Simulation summary

## lutetium disilicate [Fd-3m], uniaxially strained by +1% along [110]
MACE-MPA-0 (machine-learned potential) results
cell volume per atom: 9.9 Å³/atom
expt.: unstrained Lu2Si2O7 (C2/m): volume 12.51 Å³/atom (293 K, diffraction)

## strontium tin oxide [R-3], uniaxially strained by -1% along [0001]
MACE-MPA-0 (machine-learned potential) results
energy difference ΔE with respect to the unstrained lattice: 0.589 meV per atom
uniaxial stress (+ tensile, − compressive): -1.219 GPa

## zirconium titanate [C2/m], uniaxially strained by +2.4% along [010]
PBEsol results
lattice parameter a: 12.59 Å
b-axis length: 3.960 Å
c-axis lattice parameter: 6.742 Å
density: 4.189 g/cm3
mean nearest-neighbour distance: 1.913 Å
shortest bond length from O to its first coordination sphere: 1.758 Å
expt.: unstrained ZrTiO4 (orthorhombic, Pbcn): density 5.15 g/cm³ (theoretical density from unit cell)

## Ni3Cu3Sn2 [Pm], +1.5% (001) biaxial strain
PET-OMat-S (machine-learned potential) results
energy difference ΔE with respect to the unstrained lattice: 4.101 meV per atom
mean in-plane stress (negative in compression): 3.122 GPa

## Sc5In2N7 [R-3m], +2.25% (0001) biaxial strain
PBE results
mh* (harmonic average over directions): 0.566 m₀
mean in-plane stress (negative in compression): 9.054 GPa

## HgCdO2 [R3m]
PBEsol results
calculated bandgap energy: 0.00 eV

## GaAlAs2 [P3m1]
PBE results
calculated minimum vertical band gap: 0.554 eV

## InGa2NAs2 [P3m1]
PET-OMAD-S (machine-learned potential) results
cell volume per atom: 20.3 Å³/atom